Calculated properties

r2SCAN gives CsRb3Br4F4 [Amm2] a volume per atom of 27.9 Å^3/atom. PBEsol gives In4FeRu3Ga4 [Imm2] a volume per atom of 16.3 Å^3/atom. r2SCAN+rVV10 gives RbK3Na2As2 [P3m1] a volume per atom of 32.5 Å^3/atom. PET-OMat-S (machine-learned potential) gives IrNi$_6$Cu$_5$ [Immm, no. 71] a volume per atom of 11.5 Å^3/atom. PBEsol gives B$_4$Si$_4$Ge$_4$As$_3$P [P2, no. 3] a volume per atom of 16.7 Å^3/atom. r2SCAN predicts that Ca$_6$SbP$_5$ [P31m, no. 157] has a volume per atom of 25.6 Å^3/atom. LDA predicts that MgMnTeSe [Pmm2, no. 25] has a volume per atom of 27.3 Å^3/atom. SevenNet-l3i5 (machine-learned potential) gives Ge3Pb5 [Fmm2] (remark: doubtful: it relaxed to a cell whose proportions differ from the given one's by over 8%) a volume per atom of 35.5 Å^3/atom. SevenNet-0 (machine-learned potential) predicts that LaNi$_2$SnP [P4/nmm, no. 129] has a volume per atom of 18.3 Å^3/atom. HSE06 predicts that MnIrSi2 [C2/m] has a volume per atom of 11.7 Å^3/atom. PBEsol gives K2NaNbSe4 [I-42m] a volume per atom of 28.9 Å^3/atom. HSE06 gives Cs2IrOCl5 [Cmcm] a volume per atom of 30.1 Å^3/atom. TM gives NiInSn [F-43m] a volume per atom of 19.1 Å^3/atom. PBEsol predicts that GaAl$_4$PAs$_4$ [Imm2, no. 44] has a volume per atom of 22.3 Å^3/atom. r2SCAN gives Ag4TeO5 [I4/m] a volume per atom of 13.7 Å^3/atom. r2SCAN+rVV10 predicts that Sc$_6$Zn$_5$Sn [Cmmm, no. 65] has a volume per atom of 18.9 Å^3/atom. SevenNet-l3i5 (machine-learned potential) predicts that YNi2CuGa4 [R-3m] has a volume per atom of 15.5 Å^3/atom. PBEsol predicts that AgZn$_2$AlSe$_4$ [Pm, no. 6] has a volume per atom of 23.4 Å^3/atom. r2SCAN gives ZnHfN$_2$ [P3m1, no. 156] a volume per atom of 12.0 Å^3/atom. OFR2 gives TaNb$_5$ [F$\bar{4}$3m, no. 216] a volume per atom of 18.3 Å^3/atom. HSE06 predicts that CdZrF6 [Fm-3m] has a volume per atom of 19.1 Å^3/atom. r2SCAN predicts that OsSbTe [P2$_1$/c, no. 14] has a volume per atom of 22.5 Å^3/atom. HSE06 gives WInO$_4$ [C2/m, no. 12] a volume per atom of 11.9 Å^3/atom. r2SCAN predicts that alpha-Sr$_2$CrO$_4$ has a volume per atom of 12.9 Å^3/atom. Experiment gives Sr2CrO4 (Pna21) a volume of 14.80 Å³/atom (diffraction).